First-principles data

zinc-blende GeSi, Ge_{i} (q = 0), 32-atom cell, Ge-rich growth conditions by r2SCAN → formation energy E_f 4.06 eV
LaY2 (11-20) surface (P-6m2, hexagonal), t_film = 7.2 Å by PBEsol → mean density of states in a window of roughly ±0.2 eV centred on EF 1.732 states/eV per atom
ST12 Ge (001) surface, H-terminated 7.0 Å slab by PBEsol → nucleus-to-nucleus film thickness excluding hydrogen atoms 5.522 Å, closest contact distance among atoms other than hydrogen 2.420 Å
InGaAl2N4 (I-4), neutral In vacancy, 32-atom cell by PBE → net spin magnetic moment per cell 0.999 μ_B, maximum local spin moment 0.162 μ_B
Ge4PbSiSn2 (Pm, monoclinic), Bi_{Sn} (next to 4 Ge), doped with 25% bismuth by r2SCAN → mean density of states in a window of roughly ±0.4 eV centred on EF 0.256 states/eV per atom
AsCd2P3Sn2 (C2, monoclinic) by r2SCAN → mean separation ⟨d⟩ between phosphorus and its 4 closest neighbors 2.554 Å, mean separation ⟨d⟩ between arsenic and its 4 closest neighbors 2.631 Å
lautite (AsCuS) (Pnma, orthorhombic), (001) slab, t_film = 8.0 Å by LDA (remark: doubtful: it includes the strain energy of another functional's geometry) → E_surf 1.25 J/m2
RuSbAs (Pmn21), Pb substituting for As, under -1% of biaxial strain in the (010) plane (on the ordered crystal's own axes), 1 in 8 by PBE → length of lattice vector a 3.092 Å, b-axis lattice constant 6.605 Å, length of lattice vector c 5.693 Å, average nearest-neighbor distance at the 4-coordinate dopant site 2.732 Å, per-atom volume change ΔV/V0 1.185 %
IrMoO5 (Amm2, orthorhombic) by r2SCAN → mean density of states in a window of roughly ±0.2 eV centred on EF 0.248 states/eV per atom
CaPbB4C4 (I422), (100) surface, 10.8 Å film by PBE → average nearest-neighbour interatomic distance 1.738 Å, vertical distance between the film's topmost and bottommost nuclei 9.649 Å, shortest interatomic contact 1.433 Å
FeO6PbSnTa (F-43m, cubic) by PBEsol (remark: not the ground state) → mean density of states in a window of roughly ±0.4 eV centred on EF 0.178 states/eV per atom, degree of spin polarisation around EF -6.03 %, maximum local spin moment 3.961 μ_B
CHfNTi (P4/mmm, tetragonal), (001) biaxial strain ε∥ = -1%, ordered-cell indexing by PBEsol → length of lattice vector a 3.076 Å, length of lattice vector c 4.472 Å
β-TaNO (P21/c), (001) surface, 10.3 Å film by HSE06@PBE → calculated direct band gap 3.161 eV; vs experimental value: bulk TaNO (P21/c): smallest direct gap = 2.67 eV (powder, optical)
AlGa5N5P (Cm, monoclinic) by PBEsol → mean atomic volume 12.5 A^3/atom
In4AlGa3As4Sb4 (R3m) by PET-MAD-S 1.6 (machine-learned potential) → mean atomic volume 28.7 A^3/atom
CoRu3Y2 (R-3m, rhombohedral), V_{Ru} (q = 0), cell size N_atoms = 24 by PBEsol → degree of spin polarisation around EF -20.03 %